Q: What does hybrid DFT (HSE06) give for IrCo5 in P-62m (+1.2% shear strain between [1-100] and [0001]) (remark: doubtful: the cell isn't fully relaxed)?
A: The calculated electronic band gap is 0.00 eV.

Q: What does rev-vdW-DF2 give for PdNb2S6 in C2/m (+1% uniaxial strain along [010])?
A: The N(E) within ~0.2 eV of E$_F$ is 0.158 states/eV per atom.

Task: estimate the rVV10 result for monoclinic Zr$_4$FeNiSb$_2$ in Pm, no. 6 (constrained to the Zr$_4$FeNiAs$_2$ lattice).
Answer: N(E) within ~0.2 eV of E$_F$ 0.812 states/eV per atom

Task: estimate the DFT-PBEsol result for In2B2Al3Sb7 in R3m.
Answer: volume 27.4 Å^3/atom

Q: What does DFT (r2SCAN) give for tetragonal TaAlN in P4/nmm, no. 129?
A: The formation energy from the elements is -0.68 eV/atom.

Task: estimate the PBEsol+DMFT result for tetragonal TiCo$_2$Al in P4/mmm, no. 123.
Answer: largest long-lived d-shell local moment in the paramagnetic state 0.298 μB, largest instantaneous d-shell magnetic moment 1.599 μB and quasiparticle mass renormalization 1.565

Task: estimate the DFT (LDA) result for orthorhombic ordered W$_{0.5}$Mo$_{0.5}$Te$_2$ in Amm2, no. 38.
Answer: volume 25.0 Å^3/atom

Q: What does r2SCANh give for tetragonal Lu$_2$GeTe in I$\bar{4}$2d, no. 122?
A: The calculated minimum direct energy gap is 1.071 eV.

Task: estimate the MS1 result for rhombohedral SrIn$_2$SnO$_6$ in R$\bar{3}$, no. 148.
Answer: m$_e$* 0.34 m_e

Task: estimate the r2SCAN+rVV10 result for trigonal Ti$_2$CoPd$_2$Si$_4$ in P$\bar{3}$m1, no. 164.
Answer: N(E) within ~0.2 eV of E$_F$ 0.576 states/eV per atom

Q: What does BLYP give for monoclinic ordered SnCd$_{0.5}$Hg$_{0.5}$S$_2$ in P2/m, no. 10 (remark: doubtful: it includes the strain energy of another functional's geometry)?
A: The formation energy from the elements is -0.17 eV/atom.

Task: estimate the hybrid DFT (HSE06) result for rhombohedral TiTa$_2$CrN$_4$ in R3m, no. 160.
Answer: magnetic moment 0.34 μB/atom

Task: estimate the DFT-PBEsol result for a two-dimensional crystal of CdBr$_2$ (uniaxially strained in-plane by +2%, normal to a shortest lattice vector, remaining dimensions unchanged).
Answer: lowest q = 0 optical phonon frequency ν$_{opt}$ (minus sign if imaginary) 74.42 cm-1

Task: estimate the DFT (r2SCAN) result for monoclinic W$_5$Cu in C2/m, no. 12.
Answer: N(E) within ~0.2 eV of E$_F$ 0.534 states/eV per atom

Task: estimate the DD-RSH-CAM result for orthorhombic SrZn$_2$O$_3$ in Immm, no. 71.
Answer: calculated minimum direct energy gap 4.901 eV

Task: estimate the vdW-DF2 result for trigonal Sr$_3$Mg$_2$Ag$_2$Bi$_4$ in P$\bar{3}$m1, no. 164 ((0001) plane strained biaxially by -2.4%).
Answer: volume 33.1 Å^3/atom

Q: What does OFR2 give for ScTiFe2C in P4/mmm?
A: The volume is 12.2 Å^3/atom.

Task: estimate the DFT (r2SCAN) result for orthorhombic ordered Al$_{0.5}$In$_{0.5}$P$_{0.25}$As$_{0.25}$Sb$_{0.5}$ in Amm2, no. 38.
Answer: a-axis length 4.317 Å, unit-cell edge length b 8.515 Å, cell length c 12.18 Å, mass density 4.695 g/cm³ and avg. NN distance r$_{NN}$ 2.549 Å

Task: estimate the DFT-PBEsol result for hexagonal Hf$_6$CoSe$_2$ in P$\bar{6}$2m, no. 189.
Answer: formation energy from the elements -0.67 eV/atom

Task: estimate the SevenNet-l3i5 (machine-learned potential) result for tetragonal Rb$_2$MoBr$_5$I in I4mm, no. 107.
Answer: K$_0$ 9 GPa

Q: What does HSE06+D3 give for triclinic C$_{28}$H$_{30}$O$_2$S$_2$ in P$\bar{1}$, no. 2 (at p = 4 GPa)?
A: The calculated electronic band gap is 1.15 eV.

Task: estimate the hybrid DFT (HSE06) result for hexagonal MgB$_2$ (remark: doubtful: it includes the strain energy of another functional's geometry).
Answer: formation energy from the elements -0.13 eV/atom
In the lab, MgB2 (P6/mmm) shows a formation enthalpy of -51.5 kJ/mol (calorimetry).

Task: estimate the DFT-PBEsol result for tetragonal Hf$_3$RuRh$_2$ in P4/mmm, no. 123.
Answer: formation energy from the elements -0.82 eV/atom

Q: What does DD-r2SCANH give for monoclinic K$_3$AsP$_2$ in C2/c, no. 15 (under uniaxial strain of +1.6% in the [100] direction)?
A: The calculated minimum direct energy gap is 1.612 eV.